DFT results

compound  symmetry  case  experiment  functional  remark  result
IrLa3 (0 2 1)  #62  -  -  r2SCAN  -  surface energy per unit area 0.81 J m-2
Sr3RhC3N3  #176  -  -  r2SCAN  -  bulk elastic modulus 62 GPa
ordered Mg0.5Cd0.5Se (0 1 0)  #33  -  -  r2SCAN  -  surface energy per unit area 0.42 J m-2
BiMnGaO5  Pbam  -  -  r²SCAN+U  -  formation energy -1.83 eV/atom
CuIn2AsTe2  I-4m2  -  -  HSE06  -  calculated band gap 0.57 eV
VZn2O4  #74  -  -  a learned potential, Reuss's bound at 300 K, on a structure that the potential relaxed and DFT didn't  -  Reuss bulk modulus at 300 K from a machine-learning interatomic potential 175.4 GPa
cupric molybdate-III  -  -  formation enthalpy = -225 kcal/mol (298 K)  r2SCAN  -  formation energy -1.65 eV/atom
Sn3Te4  R-3m  -  -  Boltzmann equation in r²SCAN+rVV10  -  fraction of the phonon thermal conductivity carried by interband tunneling at 300 K (r2SCAN BTE) 5.00 %; mean phonon Γ/ω (r2SCAN, 300 K) 1.9 %
CaHfAs2O8  #12  -  -  derived from HSE06, and from the Bethe-Salpeter equation (on r²SCAN's bands, from G0W0's gap), with any spin-orbit correction  -  excitation energy of the lowest optically active exciton, including any spin-orbit correction 5.85 eV
magnesium zirconium trioxide (MgZrO3)  #161  (11-20)-oriented surface  -  r2SCAN  -  surface energy per unit area 1.67 J m-2
pyrite-type nickel disulphide (2 0 1)  #205  -  -  r2SCAN  -  surface energy per unit area 0.76 J m-2
SnSb2Te3  #156  -  -  r²SCAN+rVV10  -  bulk elastic modulus 37 GPa
Li4CuNi3P4O16  #6  -  -  r²SCAN+U, with HSE06's ε∞  -  static k value 7.9
TiMg4N4  #2  -  -  r²SCAN's bands fitted to HSE06's (with spin-orbit coupling)  -  electronic band gap used (HSE06 hybrid functional, spin-orbit effects included) 2.78 eV
AlZn2O2N  #36  -  -  HSE06, without spin-orbit coupling  -  calculated photodiode E_g 3.31 eV
Bi3Sn9Ba4  #160  -  -  r²SCAN+rVV10  -  shear elastic modulus 16 GPa; modulus of elasticity in tension 43 GPa
RbLiCrO4  P31c  -  -  r2SCAN  -  magnetic moment 0.00 μB per atom
CuAu-ordered silver indium disulfide  -  -  -  r²SCAN+rVV10  -  formation energy -0.54 eV/atom
silver pyrotungstate (Ag2W2O7)  #2  -  volume = 13.88 Å³/atom (diffraction)  r²SCAN+rVV10  -  cell volume per atom 13.3 Å3/atom
hR24-tungsten triboride  #166  -  -  r2SCAN  -  cell volume per atom 9.1 Å3/atom
manganese(IV) selenite (Mn(SeO3)2)  #14  -  -  HSE06  without scattering by spins  HSE06 lattice thermal conductivity in the a direction at 300 K from the phonon BTE 15.90 W m⁻¹ K⁻¹; lattice thermal conductivity along the b axis at 300 K from the Boltzmann transport equation with HSE06 6.55 W m⁻¹ K⁻¹; HSE06 lattice thermal conductivity κ_lat in the c direction at 300 K from the phonon Boltzmann equation 11.78 W m⁻¹ K⁻¹; isotropic average of κ_l at 300 K in the absence of isotopic disorder (HSE06 Boltzmann transport calculation) 11.11 W m⁻¹ K⁻¹; lattice thermal conductivity along the most conductive direction at 300 K from the Boltzmann transport equation with HSE06 15.93 W m⁻¹ K⁻¹
tristrontium aluminate (Sr3Al2O6)  #148  -  Sr3Al2O6 (Pa-3): band gap = 6.3 eV  HSE06  -  calculated minimum vertical gap between the valence and conduction bands 4.96 eV; calculated band-gap energy (incl. SOC) 4.93 eV; density ρ 4.06 g/cm³; decomposition energy ΔE_d (compound minus competing phases) 28 meV atom⁻¹
In5Rh2  #12  -  -  r2SCAN  -  hyperbolic bandwidth 0.00 eV; C* (CIE L*C*h) 2; color coordinate L* 78; color coordinate a* 2; b* 2; plasma energy (minimum over polarisation directions) 3.37 eV
zinc cobaltite (ZnCo2O4)  #227  -  -  r²SCAN+U  -  formation energy -1.44 eV/atom
SrCu3Mn4O12  Im-3  -  -  r²SCAN+U  -  cell volume per atom 9.5 Å3/atom
Al7Cr  #225  -  -  r²SCAN, from the optical spectrum  -  plasma frequency of the Drude term 6.70 eV
MnIn2F6  Imma  -  -  HSE06  -  calculated minimum vertical gap between the valence and conduction bands 3.52 eV; calculated band-gap energy (incl. SOC) 3.49 eV
FeMgPr2O6  #12  gap: own, wavelength: 193, period: 100, width: 30, height: 150  -  r²SCAN, with independent particles  -  193 nm refractive index (RI) of the film 2.54; extinction coefficient k of the film at 193 nm 0.53
cubic GeTe  Fm-3m  -  GeTe (amorphous): optical gap = 0.7 eV (amorphous)  HSE06  -  calculated band gap 0.49 eV
zinc-blende aluminum monophosphide  #216  -  band gap = 2.5 eV  HSE06  -  calculated band gap 2.28 eV
B20 RuGe  #198  -  -  PBEsol  -  cell volume per atom 14.1 Å3/atom
NiPtSi2  P21/m  (011) surface, no spin  -  r2SCAN  -  surface energy per unit area 1.46 J m-2